BaZnOS (Cmcm)
functional: r²SCAN
V/N: 19.7 Å3/atom
lab value: volume = 19.47 Å³/atom (240 K, diffraction)

PtSbAs (201) (#198)
functional: r2SCAN+rVV10
surface energy: 1.56 J m-2

CuMg₂Sr₂As₃ (#194)
functional: r2SCAN+rVV10
donor level depth EC − ED (hydrogenic model): 35.2 meV
effective Bohr radius of a hydrogenic donor: 13.3 Å
static dielectric constant for point-charge screening: 14.8

RuFeSi₂ (#4)
functional: r²SCAN
largest atomic magnetic moment: 2.03 Bohr magnetons
net magnetization: 0.00 T
spin polarization ratio at the Fermi energy (absolute value): 0.00 %
energy gain of the FM state over the most stable alternative spin configuration: -7 meV per magnetic atom

Ru₂VSc (#123)
functional: r²SCAN
V/N: 14.8 Å3/atom

Ga₃Sc (#194)
functional: r²SCAN
V/N: 17.1 Å3/atom
lab value: Ga3Sc (Pm-3m): volume = 17.17 Å³/atom (diffraction)

Ta₃TiS₆ (#193)
functional: rev-vdW-DF2
remark: the magnetic order is undecided
net magnetic moment μ: 0.10 μB per atom

RuNiW₂ (#63), V_Ni⁰
functional: r²SCAN
total magnetic moment change ΔM upon vacancy formation: 0.00 Bohr magnetons

Sn₄Co₇Zr₄ (#160)
functional: r²SCAN
ΔHf: -0.40 eV per atom

CaBaSiO₄ (#62)
functional: an estimate of Ce³⁺'s light (PBEsol ΔSCF and a learned potential's force constants, scaled to measurement)
remark: in a strongly distorted host
estimated photon energy of 5d → 4f emission from trivalent cerium: 3.03 eV

TiTl₂F₆ (#164)
functional: r²SCAN
ΔHf: -3.00 eV per atom

Sn₂Pd (#221)
functional: r²SCAN
calculated electronic band gap: 0.00 eV
lab value: Sn2Pd (I41/acd): band gap = 0 eV (a metal, no gap)

Ir₅FeTh₂B₂ (#127)
functional: r²SCAN
calculated electronic band gap: 0.00 eV

Fe₄LuP₂ (#136)
functional: r²SCAN
net magnetic moment μ: 1.45 μB per atom

Ta₂CdHgO₇ (#74)
functional: HSE
net magnetic moment μ: 0.00 μB per atom

ZnPt₂Co (#123)
functional: r²SCAN
ΔHf: -0.35 eV per atom